DFT results

## Sr3Sc2O5Se (space group P4/mmm)
r²SCAN results
r2SCAN-calculated gap in the absence of spin-orbit effects: 3.68 eV

## Ba6ThO8 (space group Fm-3m, cubic)
r2SCAN with spin–orbit coupling results
valence-band spin splitting: 0.00 meV
valence-band linear Rashba/Dresselhaus spin-splitting coefficient: 0.00 eV Å
conduction-band split-off energy: 0.003 eV
conduction-band spin splitting: 0.00 meV
conduction-band spin-splitting constant α: 0.00 eV Å

## rhombohedral RuZn<sub>3</sub>K<sub>2</sub>F<sub>12</sub> (space group R-3m, #166)
r²SCAN results
m<sub>e</sub>*: 32.00 m_0

## orthorhombic AlRu<sub>5</sub>Sc<sub>6</sub> (space group Immm, #71)
r²SCAN results
ε″ (interband, 0.5 eV): 95
ε″ (interband, 0.75 eV): 66
ε″ (interband, 1 eV): 39
ε″ (interband, 1.25 eV): 22
ε″ (interband, 1.5 eV): 14
ε″ (interband, 2 eV): 14

## CuAu6Ge (space group I4/mmm)
r²SCAN results
ΔH<sub>f</sub>: 0.1 eV atom⁻¹

## columbite-type magnesium metaniobate
HSE06 results
calculated minimum vertical gap between the valence and conduction bands: 5.20 eV
calculated band-gap energy (incl. SOC): 5.20 eV
expt.: optical gap = 4.2 eV (single crystal, 15 K, optical absorption edge)

## tetragonal Zn<sub>3</sub>CuPd<sub>2</sub> (space group P4/mmm, #123)
r²SCAN results
electric field gradient V<sub>zz</sub> at Pd: 2.33 ×10²¹ V/m²
(V<sub>xx</sub> − V<sub>yy</sub>)/V<sub>zz</sub> at the Pd site: 0.00
modulus of the palladium nuclear quadrupole coupling e²Qq/h: 37.2 MHz
highest pure quadrupole resonance frequency of palladium: 11.2 MHz
electric field gradient V<sub>zz</sub> at Cu: 0.32 ×10²¹ V/m²
(V<sub>xx</sub> − V<sub>yy</sub>)/V<sub>zz</sub> at the Cu site: 0.00

## rhombohedral Zn<sub>4</sub>MgLa<sub>3</sub> (space group R-3m, #166)
r²SCAN results
single-crystal elastic constant C11: 84.3 GPa
single-crystal elastic constant C12: 37.4 GPa
single-crystal elastic constant C13: 31.4 GPa
single-crystal elastic constant C33: 72.2 GPa
single-crystal elastic constant C44: 19.9 GPa
single-crystal elastic constant C14: -3.8 GPa

## hexagonal Co<sub>3</sub>MnSc<sub>2</sub> (space group P6<sub>3</sub>/mmc, #194)
r²SCAN results
first-neighbor distance r(Co–Co): 2.41 angstrom
shortest Mn–Co bond length: 2.51 angstrom
shortest Sc–Mn bond length: 2.90 angstrom

## Ag2Au3Sn2 (space group C2/m)
r²SCAN results
silver 4d occupation number per atom: 9.8
occupied Ag 4d band centre relative to E<sub>F</sub>: -4.75 eV
gold 5d occupation number per atom: 9.7
occupied Au 5d band centre relative to E<sub>F</sub>: -4.73 eV
tin 5s occupation number per atom: 1.7
occupied Sn 5s band centre relative to E<sub>F</sub>: -7.17 eV

## orthorhombic MgLa<sub>2</sub>Si<sub>3</sub> (space group Fmmm, #69)
r²SCAN results
average Bader volume per La atom: 24.7 Å^3
average Bader volume per Mg atom: 8.6 Å^3
average Bader volume per Si atom: 27.2 Å^3

## monoclinic cesium neodymium tetraphosphate (space group P2<sub>1</sub>, #4)
r²SCAN results
electron DOS mass m<sub>de</sub>: 0.56 m_0
effective conduction band density of states (300 K): 1.1e+19 per cm³
spacing of the two lowest CBs: 0.65 eV
hole effective mass: 19 m_0
m<sub>h</sub>* (DOS): 22 m_0
valence band effective density of states N<sub>v</sub> at 300 K: 2.6e+21 per cm³